PET-OMAD-S (machine-learned potential) predicts that CrB-type VB ((100) biaxial strain, ε = +2.4%) has a V/N of 9.2 Å3/atom. Measurements on unstrained VB (Cmcm) find a volume of 9.16 Å³/atom (295 K, diffraction).
r2SCAN gives Mg₂CdBN₃ [P6₃/mmc] a V/N of 13.7 Å3/atom.